Calculated properties

According to HISS, MnPtCu2 [P4/mmm] (at 10 GPa) has a DOS within ~0.2 eV of EF of 0.143 states/eV per atom, a spin polarization ratio near the Fermi energy of -5.59 % and a maximum spin magnetic moment on a single atom of 4.368 μ_B. At the r²SCAN level, Mo₂V [P3̄m1, No. 164] shows a DOS within ~0.2 eV of EF of 0.541 states/eV per atom, a Fermi velocity averaged over the Fermi surface of 6.361 10⁵ m/s and a ΔE relative to I4/mmm of 13.55 meV atom⁻¹. According to GGA-PBEsol, Cu₃AlPt₂TaTi [Pmm2, No. 25] ((001) in-plane biaxial strain of -1%) has a DOS within ~0.2 eV of EF of 0.620 states/eV per atom, an energy difference ΔE with respect to the unstrained lattice of 1.383 meV atom⁻¹ and an average of the two in-plane principal stresses (tension taken as positive) of -1.415 GPa. At the r²SCAN level, Ga₂CrSb₂ [Ibam, No. 72] shows a DOS within ~0.2 eV of EF of 0.138 states/eV per atom, a spin polarization ratio near the Fermi energy of -9.69 % and a maximum spin magnetic moment on a single atom of 2.275 μ_B. When Ga2CrSb2 (orthorhombic Iba2) is measured, the ordered moment is 1.5 μB (ceramic, for Cr, SQUID magnetometry).